{"formula": "hexagonal Ba2Ag2PBi", "sg": "No. 187", "xc": "r2SCAN+D3(BJ)", "remark": "doubtful: it includes the strain energy of another functional's geometry", "formation energy per atom [eV per atom]": -0.78}
{"formula": "spinel CuRh2S4", "sg": "No. 227", "xc": "PET-OMat-S (machine-learned potential)", "formation energy per atom [eV per atom]": -0.46}
{"formula": "rhombohedral B2CSe", "sg": "No. 160", "case": "2D form, 1-layer-thick film", "xc": "PET-OMAD-S (machine-learned potential)", "remark": "doubtful: it includes the strain energy of another functional's geometry", "formation energy per atom [eV per atom]": 0.21}
{"formula": "1T-PdTe2", "xc": "rev-vdW-DF2", "remark": "doubtful: it includes the strain energy of another functional's geometry", "formation energy per atom [eV per atom]": -0.33, "expt.": "formation enthalpy -75.75 kJ/mol, or -0.2617 eV/atom (298.15 K, solution calorimetry)"}
{"formula": "orthorhombic Co-Pt-Ni compound CoPt2Ni", "sg": "No. 65", "xc": "r2SCAN meta-GGA", "remark": "doubtful: it includes the strain energy of another functional's geometry", "formation energy per atom [eV per atom]": -0.14}
{"formula": "monoclinic Sn3S2Se3Te", "sg": "No. 8", "xc": "PET-OMAD-S (machine-learned potential)", "remark": "doubtful: it includes the strain energy of another functional's geometry", "formation energy per atom [eV per atom]": -0.31}
{"formula": "monoclinic ScGaO3 (scandium gallium oxide)", "sg": "No. 12", "xc": "DFT-LDA", "remark": "doubtful: it includes the strain energy of another functional's geometry", "formation energy per atom [eV per atom]": -3.02}
{"formula": "monoclinic La3LuO6 (lanthanum lutetium oxide)", "sg": "No. 8", "xc": "DFT-LDA", "formation energy per atom [eV per atom]": -3.72}
{"formula": "alpha-quartz GeO2", "xc": "r2SCAN meta-GGA", "remark": "doubtful: it includes the strain energy of another functional's geometry", "formation energy per atom [eV per atom]": -1.74, "expt.": "formation enthalpy -550 kJ/mol (298 K, thermochemical tables)"}
{"formula": "hexagonal ordered Zr0.25Ti0.75B2", "sg": "No. 191", "xc": "revTPSS", "remark": "doubtful: it includes the strain energy of another functional's geometry", "formation energy per atom [eV per atom]": -1.10}
{"formula": "orthorhombic ordered GaP0.5As0.5", "sg": "No. 31", "xc": "PET-OMAD-S (machine-learned potential)", "formation energy per atom [eV per atom]": -0.35}
{"formula": "monoclinic Ta3AsP2", "sg": "No. 8", "xc": "DFT (PBEsol)", "formation energy per atom [eV per atom]": -0.88}
{"formula": "hexagonal ordered Hf0.25Zr0.75NbN2", "sg": "No. 187", "xc": "DFT (PBEsol)", "formation energy per atom [eV per atom]": -1.57}
{"formula": "LiNbO3", "sg": "C2/m", "xc": "r2SCAN meta-GGA", "formation energy per atom [eV per atom]": -2.80, "expt.": "LiNbO3 (hexagonal, R3c): formation enthalpy -1365.2 kJ/mol (298 K)"}
{"formula": "orthorhombic ordered PtGe0.5Si0.5", "sg": "No. 31", "xc": "vdW-DF-cx", "remark": "doubtful: it includes the strain energy of another functional's geometry", "formation energy per atom [eV per atom]": -0.53}
{"formula": "rhombohedral AgHF2", "sg": "No. 166", "xc": "DFT (PBE)", "remark": "doubtful: it includes the strain energy of another functional's geometry", "formation energy per atom [eV per atom]": -1.30}